Calculated properties

In the lab, undoped PbS (cubic, Fm-3m) shows a band gap of 0.41 eV (298 K).
Task: estimate the r2SCAN50 result for magnesium on the lead site in B1 lead monosulfide (1/16 substitution).
Answer: calculated largest spacing between adjacent energy levels near the Fermi level 2.612 eV and calculated ε(lowest unoccupied) − ε(highest occupied) 2.612 eV

When undoped LuVO4 (I41/amd) is measured, the band gap is 3.79 eV (normal-incidence reflectance maximum).
Q: What does r²SCAN give for silver on the vanadium site in zircon-type lutetium vanadate (x_Ag = 25%)?
A: The calculated largest spacing between adjacent energy levels near the Fermi level is 2.414 eV and the calculated ε(lowest unoccupied) − ε(highest occupied) is 0.399 eV.

Measurements on undoped Cu3AsS4 (Pmn21) find a band gap of 1.24 eV.
Q: What does HSE give for N substituting for S (site 2 of 3) in Cu3AsS4 [Pmn21] (1 in 16)?
A: The calculated largest spacing between adjacent energy levels near the Fermi level is 1.149 eV and the calculated ε(lowest unoccupied) − ε(highest occupied) is 0.000 eV.

Task: estimate the HSE result for ordered In<sub>0.2</sub>Al<sub>0.8</sub>As<sub>0.4</sub>Sb<sub>0.6</sub> [Cm].
Answer: calculated largest spacing between adjacent energy levels near the Fermi level 1.510 eV and calculated ε(lowest unoccupied) − ε(highest occupied) 1.510 eV

Task: estimate the B3PW91 result for phosphorus on the sulfur site (site 6 of 8) in ordered Mg<sub>0.375</sub>Cd<sub>0.25</sub>Zn<sub>0.375</sub>S [Pm] (1/16 substitution) (remark: doubtful: a missing or small moment may come from starting with too little spin, or none).
Answer: calculated largest spacing between adjacent energy levels near the Fermi level 2.360 eV, calculated ε(lowest unoccupied) − ε(highest occupied) 0.000 eV, total magnetic moment per cell 0.000 μB and highest spin magnetic moment among all atomic sites 0.000 μB

Experimentally, undoped K2HgSnSe4 (tetragonal) has a band gap of 2.01 eV.
Q: What does r²SCAN give for a neutral Hg vacancy in K2HgSnSe4 [I-42m] (32-atom cell)?
A: The calculated largest spacing between adjacent energy levels near the Fermi level is 1.596 eV and the calculated ε(lowest unoccupied) − ε(highest occupied) is 0.261 eV.

Task: estimate the r²SCAN result for the neutral hydrogen interstitial in OsLiCl<sub>6</sub> [C2/m] (32-atom simulation cell).
Answer: calculated largest spacing between adjacent energy levels near the Fermi level 0.661 eV and calculated ε(lowest unoccupied) − ε(highest occupied) 0.000 eV

Task: estimate the PBE0 result for a neutral oxygen vacancy in Eu<sub>3</sub>B<sub>2</sub>O<sub>6</sub> [R-3c] (44-atom simulation cell).
Answer: calculated largest spacing between adjacent energy levels near the Fermi level 2.981 eV, calculated ε(lowest unoccupied) − ε(highest occupied) 2.981 eV, total magnetic moment per cell 84 μB and highest spin magnetic moment among all atomic sites 6.845 μB

Task: estimate the HSE result for a neutral oxygen vacancy in MgK<sub>2</sub>C<sub>2</sub>O<sub>6</sub> [R-3m] (33-atom simulation cell).
Answer: calculated largest spacing between adjacent energy levels near the Fermi level 4.587 eV and calculated ε(lowest unoccupied) − ε(highest occupied) 4.587 eV

Q: What does HSE give for GeSb<sub>4</sub>S<sub>7</sub> [P-3m1]?
A: The calculated largest spacing between adjacent energy levels near the Fermi level is 0.790 eV and the calculated ε(lowest unoccupied) − ε(highest occupied) is 0.790 eV.

Q: What does AM05 give for the neutral lithium interstitial in ordered Zr<sub>0.5</sub>Ti<sub>0.5</sub>Ge<sub>2</sub>O<sub>6</sub> [C2] (36-atom simulation cell)?
A: The calculated largest spacing between adjacent energy levels near the Fermi level is 3.643 eV and the calculated ε(lowest unoccupied) − ε(highest occupied) is 0.024 eV.

Task: estimate the HSE result for a neutral palladium vacancy in PdK<sub>2</sub>F<sub>3</sub>Cl [Amm2] (28-atom simulation cell).
Answer: calculated largest spacing between adjacent energy levels near the Fermi level 2.196 eV, calculated ε(lowest unoccupied) − ε(highest occupied) 0.852 eV, total magnetic moment per cell 0.000 μB and highest spin magnetic moment among all atomic sites 0.556 μB

Task: estimate the HSE result for germanium on the aluminum site (site 3 of 4) in Al<sub>4</sub>CdAs<sub>4</sub>S [R3m] (1/16 substitution) (remark: doubtful).
Answer: calculated largest spacing between adjacent energy levels near the Fermi level 1.137 eV, total magnetic moment per cell 0.500 μB and highest spin magnetic moment among all atomic sites 0.029 μB

Q: What does HSE give for a neutral Ga-on-As antisite (site 1 of 3) in Ga3As2Sb [P-4m2] (24-atom cell)?
A: The calculated largest spacing between adjacent energy levels near the Fermi level is 0.509 eV and the calculated ε(lowest unoccupied) − ε(highest occupied) is 0.000 eV.

Task: estimate the r2SCAN0 result for a neutral S-on-Pt antisite in ZrPtSSe3 [Pm] (24-atom cell).
Answer: calculated largest spacing between adjacent energy levels near the Fermi level 1.669 eV and calculated ε(lowest unoccupied) − ε(highest occupied) 1.669 eV

Q: What does HSE give for mercury on the copper site in K<sub>4</sub>Cu<sub>2</sub>SbBi [Amm2] (1/8 substitution)?
A: The calculated largest spacing between adjacent energy levels near the Fermi level is 0.782 eV and the calculated ε(lowest unoccupied) − ε(highest occupied) is 0.000 eV.

Task: estimate the HSE result for selenium on the sulfur site (site 1 of 5) in NaPS<sub>3</sub> [P2<sub>1</sub>/m] (1/24 substitution).
Answer: calculated largest spacing between adjacent energy levels near the Fermi level 3.136 eV and calculated ε(lowest unoccupied) − ε(highest occupied) 3.136 eV

As measured, undoped Mg3N2 (anti-bixbyite, Ia-3) has a band gap of 2.8 eV.
Task: estimate the HSE result for In substituting for Mg in Mg3N2 [Ia-3] (1 in 24).
Answer: calculated largest spacing between adjacent energy levels near the Fermi level 2.241 eV and calculated ε(lowest unoccupied) − ε(highest occupied) 0.000 eV

Q: What does HSE give for a neutral sulfur vacancy (site 2 of 3) in a sheet of Bi<sub>5</sub>SbS<sub>3</sub>Te<sub>6</sub> (30-atom simulation cell) (remark: doubtful: the cells may differ in a second way, such as a distortion that only some of them made, so their differences needn't come from the stated change)?
A: The calculated largest spacing between adjacent energy levels near the Fermi level is 1.208 eV and the calculated ε(lowest unoccupied) − ε(highest occupied) is 1.208 eV.

Q: What does revPBE0 give for BeZn3Te4 [P-43m]?
A: The calculated largest spacing between adjacent energy levels near the Fermi level is 3.408 eV and the calculated ε(lowest unoccupied) − ε(highest occupied) is 3.408 eV.

Task: estimate the HSE result for scandium on the tin site in stannite copper zinc tin sulphide (1/5 substitution) (remark: doubtful: a missing or small moment may come from starting with too little spin, or none).
Answer: calculated largest spacing between adjacent energy levels near the Fermi level 1.452 eV and calculated ε(lowest unoccupied) − ε(highest occupied) 0.000 eV

When undoped Pb3O4 (red lead, P42/mbc) is measured, the band gap is 2.14 eV.
Q: What does BEEF-vdW give for calcium on the lead site (3-fold site) in trilead tetraoxide [P4<sub>2</sub>/mbc] (1/12 substitution)?
A: The calculated largest spacing between adjacent energy levels near the Fermi level is 1.254 eV and the calculated ε(lowest unoccupied) − ε(highest occupied) is 1.254 eV.

Q: What does GGA-PBEsol give for Ga<sub>6</sub>P<sub>4</sub>AsSb [Pm]?
A: The calculated largest spacing between adjacent energy levels near the Fermi level is 0.306 eV and the calculated ε(lowest unoccupied) − ε(highest occupied) is 0.306 eV.

Task: estimate the MVS result for niobium on the titanium site in GaIrTiMg [F-43m] (1/16 substitution).
Answer: calculated largest spacing between adjacent energy levels near the Fermi level 1.197 eV and calculated ε(lowest unoccupied) − ε(highest occupied) 0.000 eV

Q: What does r²SCAN give for ZnCaAsH [R-3m]?
A: The calculated largest spacing between adjacent energy levels near the Fermi level is 1.120 eV and the calculated ε(lowest unoccupied) − ε(highest occupied) is 1.120 eV.

Q: What does GGA-PBEsol give for Ti<sub>3</sub>SnO<sub>7</sub> [P2<sub>1</sub>/m]?
A: The calculated largest spacing between adjacent energy levels near the Fermi level is 1.416 eV and the calculated ε(lowest unoccupied) − ε(highest occupied) is 1.416 eV.

Q: What does mBEEF give for a neutral aluminum vacancy (next to 2 As and 2 P) in ordered In<sub>0.4</sub>Al<sub>0.6</sub>P<sub>0.4</sub>As<sub>0.6</sub> [Cm] (30-atom simulation cell)?
A: The calculated largest spacing between adjacent energy levels near the Fermi level is 1.579 eV and the calculated ε(lowest unoccupied) − ε(highest occupied) is 0.000 eV.

Task: estimate the HISS result for AuFeSr<sub>2</sub>O<sub>6</sub> [R-3] (remark: not the ground state).
Answer: calculated largest spacing between adjacent energy levels near the Fermi level 1.986 eV, calculated ε(lowest unoccupied) − ε(highest occupied) 1.986 eV and highest spin magnetic moment among all atomic sites 4.163 μB

Q: What does HSE give for a neutral O monovacancy (site 3 of 4) in triclinic Na4CoO4 [P-1, triclinic] (cell size N_atoms = 36) (remark: not the ground state)?
A: The calculated largest spacing between adjacent energy levels near the Fermi level is 1.532 eV, the calculated ε(lowest unoccupied) − ε(highest occupied) is 0.000 eV, the total magnetic moment per cell is 18 μB and the highest spin magnetic moment among all atomic sites is 3.178 μB.

Task: estimate the HSE result for a neutral fluorine vacancy (site 2 of 3) in ordered Rb<sub>0.8</sub>K<sub>0.2</sub>F [Immm] (30-atom simulation cell).
Answer: calculated largest spacing between adjacent energy levels near the Fermi level 6.043 eV, calculated ε(lowest unoccupied) − ε(highest occupied) 0.719 eV, total magnetic moment per cell 1 μB and highest spin magnetic moment among all atomic sites 0.021 μB

Task: estimate the HSE06+D3(BJ) result for arsenic on the selenium site (next to 3 Bi) in Bi<sub>2</sub>Ca<sub>2</sub>Se<sub>5</sub> [P-3m1] (x_As = 5%) (remark: doubtful).
Answer: calculated largest spacing between adjacent energy levels near the Fermi level 0.863 eV, total magnetic moment per cell 0.500 μB and highest spin magnetic moment among all atomic sites 0.105 μB

Task: estimate the CAM-B3LYP result for technetium on the rhenium site in ReBa<sub>2</sub>LiN<sub>4</sub> [P2<sub>1</sub>/m] (1/4 substitution).
Answer: calculated largest spacing between adjacent energy levels near the Fermi level 5.630 eV and calculated ε(lowest unoccupied) − ε(highest occupied) 5.630 eV